Pt3Cd in Pm-3m; rSCAN (remark: doubtful); density of states within about 0.2 eV of the Fermi level: 0.922 states/eV per atom; mean Fermi velocity: 4.224 10⁵ m/s
Al2La2Se in R-3m; DFT-LDA; formation energy: -1.09 eV/atom
Cu2HgSnTe4 in I-42m; PET-OMAD-S (machine-learned potential); mean lattice thermal conductivity at 300 K: 2.168 W/(m K); lattice thermal conductivity across the c axis at 300 K: 2.344 W/(m K); lattice thermal conductivity along the c axis at 300 K: 1.815 W/(m K); mean lattice thermal conductivity at 300 K with a single isotope of each element: 2.182 W/(m K); vs observed: thermal conductivity 1.1 W/(m K) (295 K, less the electrons' part, lattice part)
SrFeGe in P4/nmm; DFT (PBEsol) (remark: not the ground state); net magnetic moment: 0.47 μB/atom
Cd2MgBeTeSe3 in Cm; r2SCAN meta-GGA; density: 4.893 g/cm³; mean distance to the nearest neighbour: 2.437 Å; lattice constant a: 8.473 Å; lattice constant b: 8.388 Å; lattice constant c: 5.946 Å; β of the conventional cell: 90.70 °
Al2WTi3 in P4/mmm; PET-MAD-S 1.6 (machine-learned potential); shear modulus (Hill average): 57.55 GPa; Young's modulus (Hill average): 149.5 GPa; elastic constant C11: 168.2 GPa; elastic constant C12: 118.6 GPa; elastic constant C13: 90.78 GPa; elastic constant C33: 178.5 GPa
MoSe2 in P6_3mc; optB88-vdW; theoretical band gap: 0.00 eV; vs observed: MoSe2 (layer-type, P63/mmc): band gap 1.1 eV
Al2NP in P3m1, at a pressure of 5 GPa; r2SCANh; volume: 14.3 Å³/atom